Calculated properties

[HSE06] CuIn3Sb2Te2 [P-4m2]: calculated bandgap energy = 0.5 eV
[Boltzmann equation in the hybrid HSE06, with Nd's mass set to 88.9] neodymium disilicate [C2/m], temperature: 300, mass of: Nd, mass: 88.9: κC/(κP + κC) at T = 300 K (phonon BTE, HSE06, mass substitution on one element) = 5.16 %, 4ph share of the total scattering rate of heat-carrying phonons at 300 K (HSE06 phonon BTE, mass substitution on one element) = 15.5 %, phonon mean free path at 50% cumulative lattice thermal conductivity at 300 K (BTE, HSE06, one element's mass changed) = 18.4 nm, a-axis phonon thermal conductivity κph at T = 300 K from HSE06 Boltzmann transport with one element's mass artificially changed = 8.70 W m⁻¹ K⁻¹, HSE06 phonon thermal conductivity in the b direction at 300 K from Boltzmann transport theory with one element's mass artificially altered = 4.31 W m⁻¹ K⁻¹, c-axis lattice thermal conductivity κl at T = 300 K from Boltzmann transport with the HSE06 hybrid functional and a modified mass for one element = 6.19 W m⁻¹ K⁻¹
[HSE06] calcite-type zinc carbonate: calculated minimum direct band gap = 6.71 eV
[r2SCAN, for the best-conducting or the mean polarisation] La2Rh2Sn [C2/c] (remark: above a zero of ε1 at 1.93 eV that is too damped to count): ħω_p of the lowest plasmon (most conductive polarisation or polarisation average) = 11.81 eV
[HSE06] La4O4Se3 [Amm2]: calculated minimum direct band gap = 2.29 eV [experimental value: band gap 1.89 eV (diffuse reflectance)]
[phonons at Γ and the response to a field (r2SCAN)] Ag2In2GeS6 [Cc]: low-frequency dielectric constant used as input to AMSET = 10.2, polar phonon effective energy ħω_eff = 22 meV
[r2SCAN, of the electrons alone, at long wavelengths] kesterite-type Cu2ZnSiTe4: birefringence magnitude = 0.010, refractive index n = 3.319
[Ziman's formula (on r2SCAN's electron-phonon coupling, with PBEsol's spin-orbit correction)] TaNi6In [P4/mmm]: temperature coefficient of the phonon-limited resistivity at 300 K (r2SCAN, with any spin-orbit correction) = 0.367 % per K
[r2SCAN] Mg7Pt2Au2 [Imm2]: heat of formation = -0.6 eV per atom
[r2SCAN+rVV10] Zr3HgO [Cmcm], (0 2 1)-oriented surface: specific surface energy = 1.8 J m⁻²
[strained cells' levels (r2SCAN, without spin-orbit coupling)] NaZn2InTe4 [I-42m]: hole deformation potential = 1.2 eV
[Boltzmann equation in r2SCAN, with Sc's mass set to 88.9] Sc2SeO6 [P212121], temperature: 300, mass of: Sc, mass: 88.9: κl,avg (300 K, BTE, r2SCAN, mass of one element modified) = 3.68 W m⁻¹ K⁻¹, lattice thermal conductivity along the most conductive direction at 300 K (BTE, r2SCAN, atomic mass of one element changed) = 4.08 W m⁻¹ K⁻¹, lowest directional κL at 300 K (r2SCAN, phonon BTE, mass of one element altered) = 3.34 W m⁻¹ K⁻¹, ratio of κph along the most conductive direction to that along the least conductive at 300 K with one element assigned a different mass (Boltzmann transport, r²SCAN meta-GGA) = 1.22, mean phonon thermal conductivity of the isotopically pure crystal at 300 K from the Boltzmann transport equation in r2SCAN, with the mass of one element altered = 3.69 W m⁻¹ K⁻¹, r²SCAN BTE mode-averaged phonon linewidth normalized by frequency at 300 K with mass substitution on one element = 1.82 %
[r2SCAN] ThCo2Ni3 [Cmmm], (1 0 0)-oriented surface: specific surface energy = 2.1 J m⁻²
[r2SCAN+rVV10] Sr4Se3 [R-3m]: theoretical density = 4.06 g cm⁻³, E_compound − E_competing phases = 45 meV atom⁻¹, crystal binding energy relative to isolated atoms = 4.27 eV per atom, electronic DOS g(EF) = 0.20 per eV per atom
[r2SCAN] Ti6ON2 [P42/mnm], (1 0 3)-oriented surface: specific surface energy = 2.5 J m⁻²
[r2SCAN] Dy6NpO12 [R-3] (remark: 4f moments left out; the magnetic order is undecided): total magnetic moment per atom = 0.1 μB/atom
[PBEsol] half-Heusler MgPdSb [F-43m], (331) surface: specific surface energy = 1.0 J m⁻²
[r2SCAN] LaZnAl3 [I4mm], (1 0 0)-oriented surface: specific surface energy = 1.1 J m⁻²
[r2SCAN] MnNi3Ga [Cmmm]: shear modulus μ = 82 GPa, Young's modulus (Y) = 212 GPa
[r2SCAN] Ba5SbI4 [I4/m]: spin polarization P of the electric current (P < 0 for minority spin) = 0.00 %, lowest intraband plasma frequency over all polarization directions = 3.26 eV, highest Drude plasma frequency along any direction = 3.83 eV, ρλ product = 26.0 10⁻¹⁶ Ω m², ρλ figure of merit along the optimum axis = 21.5 10⁻¹⁶ Ω m², ρ0λ along the worst transport axis = 29.1 10⁻¹⁶ Ω m²
[r2SCAN+rVV10] Cd4TeSe3 [I-42m], (001) surface: specific surface energy = 0.5 J m⁻²
[full matrix elements in PBEsol, on HSE06's bands] BaMg2P2 [P-3m1]: μe from full e–ph matrix elements = 79 cm²/Vs, μp (full-matrix-element calculation) = 43 cm²/Vs
[Boltzmann equation in r2SCAN] Gd3YO6 [R-3]: wave-like tunneling fraction of the lattice thermal conductivity at 300 K from the Boltzmann transport equation with r2SCAN = 3.70 %, average frequency-normalised phonon broadening at 300 K at the r2SCAN level = 1.7 %
[Boltzmann equation in PBEsol] HgSnAs2 [I-42d], temperature: 300 (remark: without scattering by electrons): average lattice thermal conductivity at 300 K from the Boltzmann transport equation (PBEsol) = 1.37 W m⁻¹ K⁻¹, PBEsol Boltzmann-transport lattice thermal conductivity κl along the lowest-κ direction at 300 K = 1.37 W m⁻¹ K⁻¹, κL,max/κL,min at 300 K from the PBEsol phonon BTE = 1.01
[phonons alone in r2SCAN, at 300 K] ZrNb3C4 [R-3m]: r2SCAN electron mean free path at 300 K, including any spin-orbit correction = 3.4 nm, electron-phonon resistivity ρe-ph at T = 300 K = 35.01 μΩ cm
[r2SCAN] ScNi4P2 [P42/mnm], (2 1 1)-oriented surface, spin polarisation off: WF = 4.5 eV
[phonons alone in r2SCAN, at 300 K] D019 yttrium trialuminide: r2SCAN electron mean free path at 300 K, including any spin-orbit correction = 12.3 nm, phonon contribution to the electrical resistivity at 300 K at the r2SCAN level, with any spin-orbit coupling (SOC) correction included = 15.31 μΩ cm
[r2SCAN] barium polonide [Fm-3m]: r2SCAN electron-phonon coupling constant λ at a doping of 0.1 holes per atom = 0.15, ω_log (r2SCAN, 0.1 holes/atom) = 5.7 meV, superconducting critical temperature Tc at a hole doping of 0.1 per atom (anisotropic theory, r2SCAN) = 0.0 K, r2SCAN superconducting transition temperature at a doping of 0.1 holes per atom = 0.0 K
[HSE06] Ga2Ge2O7 [P21/c]: calculated bandgap energy = 4.5 eV
[r2SCAN] zirconium disilicide [Fddd]: shear modulus μ = 103 GPa, Young's modulus (Y) = 245 GPa [experimental value: ZrSi2 (orthorhombic, Cmcm): Young's modulus 270 GPa]
[r2SCAN] Li3LuBr6 [C2]: atomic volume = 26 Å^3/atom
[r2SCAN+rVV10] Sc3TlO [Pm-3m], (2 2 1)-oriented surface: specific surface energy = 1.5 J m⁻²